First-principles data

PbSi3C4 [P3m1] / GFN1-xTB (tight binding) (remark: without LO-TO splitting) / highest Γ-point phonon frequency 868 cm⁻¹
rhombohedral BaTiO₃ [R3m], under biaxial strain of -1% in the (0001) plane / DFT-PBE (remark: without LO-TO splitting) / highest Γ-point phonon frequency 544 cm⁻¹ [measured: unstrained BaTiO3 (R3m): highest zone-centre phonon 522 cm⁻¹ (single crystal, Raman scattering)]